First-principles data

Formula, Symmetry, Functional, Remark, Volume [Å³/atom], observed
CdCsInTe₃, "C2/c, monoclinic", MS2, -, 40.7, "volume = 39.58 Å³/atom (293 K, diffraction)"
AlB2-type B₂Ta, -, SCAN, -, 9.0, volume = 8.90 Å³/atom (diffraction)
CaSiN2, Pbca, vdW-DF2, -, 12.7, "volume = 12.11 Å³/atom (150 K, diffraction)"
rock-salt CaTe, -, SCAN, -, 32.4, volume = 31.93 Å³/atom (diffraction)
S₁₁Ta₂Tl₄, "P1̄, triclinic", HSE, -, 28.1, volume = 25.74 Å³/atom (diffraction)
S₃Ti, "P2₁/m, monoclinic", r2SCAN-L, -, 19.2, "volume = 18.12 Å³/atom (293 K, diffraction)"
rhombohedral perovskite Br₃CsGe, -, r2SCAN+D4, -, 35.9, -
RhSn₂, "I4/mcm, tetragonal", r²SCAN, -, 19.7, volume = 19.25 Å³/atom (diffraction)
In₃La, "Pm3̄m, cubic", MS2, -, 26.3, -
NaCl-type INa, -, optB86b-vdW, -, 33.3, volume = 33.90 Å³/atom (diffraction)
defect chalcopyrite CdGa₂S₄, "I4̄, tetragonal", GGA-PBE, -, 23.6, volume = 22.37 Å³/atom (diffraction)
V2GeC, P63/mmc, vdW-DF-cx, -, 11.6, -
AlO₈Te₂V, "P2₁/c, monoclinic", revTPSS, -, 13.0, "volume = 13.05 Å³/atom (298 K, diffraction)"
trigonal Te, "P3₁21, trigonal", MS2, -, 32.6, volume = 33.99 Å³/atom (diffraction)
AuHf₂, "I4/mmm, tetragonal", BLYP, -, 21.5, volume = 20.19 Å³/atom (diffraction)
CrB-type HfPt, -, HSE, -, 18.4, HfPt (Pm-3m): volume = 16.85 Å³/atom (diffraction)
beta-Ba₂O₄Ti, -, B3LYP, -, 18.4, volume = 17.65 Å³/atom (diffraction)
LiO₈V₃, "P2₁/m, monoclinic", PBE0, -, 11.3, volume = 11.48 Å³/atom (diffraction)
P₂Se₅, "P2₁/c, monoclinic", RPBE, it relaxed far from the starting structure, 52.2, "volume = 26.97 Å³/atom (295 K, diffraction)"
scheelite-type BaMoO4, I41/a, PBE+D3, -, 16.8, "volume = 16.67 Å³/atom (298 K, diffraction)"
H₃LiO₆Se₂, "Pc, monoclinic", MS2, -, 11.1, volume = 10.77 Å³/atom (diffraction)
F₃In, "R3̄c, rhombohedral", "PET-OMATPES (a learned potential that was trained on r2SCAN), at its own relaxed structure and not DFT's", -, 14.5, volume = 15.19 Å³/atom (diffraction)
monoclinic Cu₂S₃Sn, -, vdW-DF3-opt2, -, 20.1, "volume = 20.06 Å³/atom (293 K, diffraction)"
corundum-type Ti2O3, R-3c, r2SCAN+D3, -, 10.2, volume = 10.53 Å³/atom (diffraction)
Li₂SO₄·H₂O, "P2₁, monoclinic", BEEF-vdW, -, 10.9, volume = 10.33 Å³/atom (diffraction)
Pt5Se4, P21/c, r2SCANh, -, 18.6, volume = 18.35 Å³/atom (diffraction)
hexagonal CrSi₂, -, PBE+D3, -, 11.5, volume = 12.02 Å³/atom (diffraction)
spinel CdS₄Sc₂, -, r²SCAN, -, 22.3, -
Cr₂O₄Si, "Fddd, orthorhombic", AM05, it relaxed far from the starting structure, 10.7, volume = 10.89 Å³/atom (diffraction)
Hf₅Sn₃, "P6₃/mcm, hexagonal", rVV10, -, 22.4, volume = 22.19 Å³/atom (diffraction)
α-BLiO₂, -, PBE+D3, -, 9.2, volume = 9.26 Å³/atom (diffraction)
Ba₂GaTe₅Y, "Cmc2₁, orthorhombic", HSE, -, 36.1, "volume = 34.73 Å³/atom (153 K, diffraction)"